| Formula | Space group | Theory | Volume [Å3/atom] | experiment |
|---|---|---|---|---|
| tetragonal CaZn2F6 | P4_2/mnm | r2SCAN | 13 | - |
| cubic MgS (magnesium sulphide) | F-43m | PBE | 23 | MgS (Fm-3m): volume 17.61 Å³/atom (diffraction) |
| Dy2O2Te | I4/mmm | PBE | 19 | volume 19.09 Å³/atom (diffraction) |
| Th3As4 | I-43d | r2SCAN+U | 25 | - |
| Li2OsIr3 | P63/mmc | r2SCAN | 14 | - |
| Be3MnN3 | C2221 | r2SCAN | 8 | - |
| monoclinic CsHP2O6 | C2 | r2SCAN | 16 | - |
| monoclinic ThSeS | P2_1/m | r2SCAN+rVV10 | 24 | - |